Calculated properties

rSCAN predicts that zinc-blende BeSe ((001) in-plane biaxial strain of -0.75%) has a harmonic mean of the directional hole effective masses of 0.367 m0, a strain energy Es of 0.967 meV atom⁻¹ and a ⟨σ∥⟩ (tension positive) of -1.138 GPa.
LDA gives cubic BiK3 (P = 1 GPa) (remark: doubtful) a harmonic mean of the directional hole effective masses of 0.782 m0.
PBEsol gives rock-salt NaCl (Fm-3m, no. 225) (P = 4 GPa) a harmonic mean of the directional hole effective masses of 1.111 m0.
PBEsol gives orthorhombic InI (Cmcm, no. 63) (P = 2 GPa) a harmonic mean of the directional hole effective masses of 0.134 m0, a modulus of rigidity (Hill average) of 14.54 GPa, a Hill-averaged Young's modulus of 37.96 GPa, a Poisson's ratio (Voigt–Reuss–Hill average) of 0.305 and a polycrystalline longitudinal elastic wave velocity vl of 2.880 km/s.
PBE gives rhombohedral CdCaC2O6 (R-3, no. 148) (at the lattice parameters of CaMgC2O6) a harmonic mean of the directional hole effective masses of 1.807 m0.
PBEsol predicts that rhombohedral MgCaSi2O6 (R-3, no. 148) (remark: doubtful) has a harmonic mean of the directional hole effective masses of 4.573 m0.
PBEsol predicts that KLiTe (P4/nmm) (at 1 GPa) (remark: doubtful) has a harmonic mean of the directional hole effective masses of 0.598 m0.
PBEsol predicts that rhombohedral ScGaN2 (R3m, no. 160) has a harmonic mean of the directional hole effective masses of 0.833 m0.
AM05 predicts that ScAgSe2 (P-3m1) has a harmonic mean of the directional hole effective masses of 0.240 m0.
LDA gives cubic BaCl2 a harmonic mean of the directional hole effective masses of 1.067 m0, a modulus of rigidity (Hill average) of 14.26 GPa, a Hill-averaged Young's modulus of 38.12 GPa, a single-crystal elastic constant C11 of 62.84 GPa and a single-crystal elastic constant C12 of 26.96 GPa.
r2SCAN+SOC predicts that trigonal Al2ScN3 (P3m1, no. 156) (at the lattice parameters of GaAl2N3) has a harmonic mean of the directional hole effective masses of 1.598 m0.
PBEsol predicts that B2NP (P3m1) has a harmonic mean of the directional hole effective masses of 0.325 m0.
When unstrained BAs (cubic, F-43m) is measured, the shear modulus is 128 GPa and the Young's modulus is 388 GPa (single crystal). PBEsol predicts that cubic BAs ((001) in-plane biaxial strain of +1.2%) has a harmonic mean of the directional hole effective masses of 0.222 m0, a modulus of rigidity (Hill average) of 124.5 GPa, a Hill-averaged Young's modulus of 283.6 GPa, a strain energy Es of 3.645 meV atom⁻¹ and a ⟨σ∥⟩ (tension positive) of 3.575 GPa.
PBE gives InAlN2 (R3m) (+1.6% biaxial strain in the (0001) plane, other dimensions held) a harmonic mean of the directional hole effective masses of 0.319 m0.
GLLB-SC gives orthorhombic ZnMgSSe (Pmm2, no. 25) a harmonic mean of the directional hole effective masses of 0.505 m0.
PBE gives Na4H3F (Pm-3m) a harmonic mean of the directional hole effective masses of 1.458 m0, a modulus of rigidity (Hill average) of 21.62 GPa, a Hill-averaged Young's modulus of 51.54 GPa, a largest normal-mode wavenumber at the simulation cell's Brillouin-zone center of 850.1 cm-1, a formation energy referenced to the Fm-3m phases of NaF and NaH of 5.621 meV atom⁻¹ and a Poisson's ratio (Voigt–Reuss–Hill average) of 0.192.
PBEsol gives antifluorite Li2Se (Fm-3m, no. 225) (P = 4 GPa) a harmonic mean of the directional hole effective masses of 0.534 m0.
PBEsol predicts that KTaO3 (Pm-3m) (at 10 GPa) (remark: doubtful) has a harmonic mean of the directional hole effective masses of 1.397 m0.
r2SCAN predicts that trigonal AlBaGeH (P3m1, no. 156) ((0001) in-plane biaxial strain of +2%) has a harmonic mean of the directional hole effective masses of 0.682 m0, a strain energy Es of 7.054 meV atom⁻¹ and a ⟨σ∥⟩ (tension positive) of 2.590 GPa.
Experiment gives unstrained SiC (3C, F-43m) a hole mass of 0.45 m_e. GFN1-xTB (tight binding) gives 3C-SiC (-2.4% strain applied along the [110] axis) (remark: doubtful) a harmonic mean of the directional hole effective masses of 0.750 m0.
PBEsol predicts that NaNCO (R3m) (+1.5% biaxial strain in the (0001) plane) has a harmonic mean of the directional hole effective masses of 2.510 m0, a strain energy Es of 0.463 meV atom⁻¹ and a ⟨σ∥⟩ (tension positive) of 0.547 GPa.
PBEsol predicts that trigonal PbSb2O6 (P-31m, no. 162) ((0001) in-plane biaxial strain of +1%) has a harmonic mean of the directional hole effective masses of 0.686 m0, a strain energy Es of 2.307 meV atom⁻¹ and a ⟨σ∥⟩ (tension positive) of 2.654 GPa.
Experiment gives unstrained SnO2 (P42/mnm) a Young's modulus of 263 GPa (298 K), a C11 of 261.7 GPa (single crystal) and a C12 of 177 GPa (single crystal, ultrasonic pulse superposition). Experiment gives unstrained SnO2 (rutile, P42/mnm) a shear modulus of 101.67 GPa (298 K, Hill average from single-crystal constants, ultrasonic pulse). PBEsol predicts that rutile SnO2 (P4_2/mnm, no. 136) ((001) in-plane biaxial strain of -0.8%) has a harmonic mean of the directional hole effective masses of 1.401 m0, a modulus of rigidity (Hill average) of 87.34 GPa, a Hill-averaged Young's modulus of 228.8 GPa, a single-crystal elastic constant C11 of 237.7 GPa and a single-crystal elastic constant C12 of 176.8 GPa.
LDA predicts that tetragonal In2ScYN4 (P4mm, no. 99) (remark: doubtful) has a harmonic mean of the directional hole effective masses of 0.730 m0.
PBEsol gives tetragonal NbN (I4_1md, no. 109) (remark: doubtful: the gap is so narrow that the bands may be inverted) a harmonic mean of the directional hole effective masses of 0.834 m0.
PBEsol gives Ga2AlPAs2 (I-4m2) a harmonic mean of the directional hole effective masses of 0.171 m0, a modulus of rigidity (Hill average) of 44.63 GPa, a Hill-averaged Young's modulus of 111.8 GPa, a single-crystal elastic constant C11 of 143.1 GPa and a single-crystal elastic constant C12 of 27.53 GPa.
LDA predicts that MgZnTe2 (R3m) has a harmonic mean of the directional hole effective masses of 0.251 m0.
r2SCAN gives monoclinic Al2LaCu3O6 (C2/m, no. 12) a harmonic mean of the directional hole effective masses of 2.089 m0.
When unstrained ZnS (P63mc) is measured, the hole mass is 0.49 m_e (in the basal plane, top). PBE predicts that 2H-ZnS (-3% strain along the [0001] axis, no transverse cell relaxation) has a harmonic mean of the directional hole effective masses of 0.419 m0, a strain energy Es of 8.738 meV atom⁻¹ and a uniaxial stress (+ tensile, − compressive) of -4.306 GPa.
PBE+D3(BJ) predicts that antifluorite Rb2S (Fm-3m) (+1.6% biaxial strain in the (001) plane) (remark: doubtful) has a harmonic mean of the directional hole effective masses of 2.942 m0.
Experiment gives CdS (phase not stated) at ambient pressure a hole mass of 0.8 m_e (weighted average). PBE predicts that zinc-blende CdS (F-43m, no. 216) (P = 4 GPa) has a harmonic mean of the directional hole effective masses of 0.294 m0.
PBEsol gives K3LiI4 (Pm-3m) a harmonic mean of the directional hole effective masses of 0.893 m0, a modulus of rigidity (Hill average) of 6.80 GPa, a Hill-averaged Young's modulus of 17.49 GPa, a largest normal-mode wavenumber at the simulation cell's Brillouin-zone center of 128.8 cm-1, a Poisson's ratio (Voigt–Reuss–Hill average) of 0.286 and a polycrystalline longitudinal elastic wave velocity vl of 2.620 km/s.